DFT results

When K2Sn2S5 (C2/c) is measured, the band gap is 2.36 eV (monoclinic). r2SCAN with spin-orbit coupling gives K2Sn2S5 (C2/c) (on the r2SCAN+rVV10 structure) a computed band gap Eg of 1.91 eV.
Measurements on ZrW2O8 (P213) find a band gap of 4.0 eV. r2SCAN0 gives cubic ZrW2O8 (P213) a computed band gap Eg of 6.40 eV.
PBE0 predicts that Ba6BiB3S12 (P21/c) has a computed band gap Eg of 4.21 eV.
HSE06 predicts that LiAlO2 (P41212) has a computed band gap Eg of 6.54 eV.